Crystal & Symmetry & System & expt. & Theory & Remark & Result \\
\hline
ReNCl4 & I4 & at 2 GPa & - & HISS & - & calculated bandgap energy 2.19 eV \\
KAgO$_2$ & C2/c & - & - & GW (G0W0@r2SCAN) & - & calculated direct band gap 3.833 eV \\
LaAgBi2 & P4/nmm & - & - & GGA-PBEsol & without LO-TO splitting & ω$_{max}$(Γ) 129 cm^-1 \\
ZrRu3Si2 & P6/mmm & - & - & HSE06 & - & lowest zone-center optical phonon frequency (negative if imaginary) 16.78 cm^-1 \\
Cd$_5$STe$_4$ & R3m & - & - & r²SCAN & - & average volume per atom 33.2 Å^3/atom \\
MgZn5Se6 & Pmm2 & - & - & r²SCAN & - & E$_{form}$ -0.94 eV atom⁻¹ \\
BaZn2Si2 & I4/mmm & - & - & GGA-PBEsol & - & average volume per atom 19.7 Å^3/atom \\
MnHgCl$_2$ & C2/m & +1.6% biaxial strain in the (010) plane & - & GGA-PBEsol & doubtful & calculated bandgap energy 0.72 eV \\
Be$_2$Pb$_2$P$_3$Sb & C2 & on the lattice of Be2Sn2P3Sb & - & optB88-vdW & - & average DOS within approximately ±0.2 eV of the Fermi level 0.066 states/eV per atom \\
kesterite-type CZTS & - & +2% uniaxial strain along [001] & - & GW (G0W0@r2SCAN) & - & calculated bandgap energy 0.85 eV \\
RuAu & P-3m1 & - & - & r²SCAN & - & D$_{calc}$ 15.81 g cm⁻³; average nearest-neighbor distance 2.651 Å; lattice constant a 2.779 Å; lattice constant c 9.359 Å; average of the 12 shortest interatomic distances from the Ru site 2.744 Å \\
indium phosphate (InPO$_4$) & Cmmm & - & InPO4 (Cmcm): volume 11.75 Å³/atom (diffraction) & HSE06 & - & average volume per atom 9.9 Å^3/atom \\
Ag$_2$CdZn$_3$Al$_2$S$_8$ & P1 & - & - & HSE06 & - & calculated bandgap energy 3.11 eV \\
InAl$_5$As$_3$P$_3$ & P3m1 & - & - & GGA-PBEsol & without LO-TO splitting & ω$_{max}$(Γ) 452 cm^-1 \\
barium metatantalate (BaTa$_2$O$_6$) & P-31m & -1.5% biaxial strain in the (11-20) plane & BaTa2O6 (phase not stated): static permittivity 22 (film) & GGA-PBEsol & - & low-frequency dielectric constant 16.0 \\
Hf$_2$TiZr$_6$Ag$_3$ & Cmmm & - & - & r2SCAN+SOC & - & average DOS within approximately ±0.4 eV of the Fermi level 0.829 states/eV per atom \\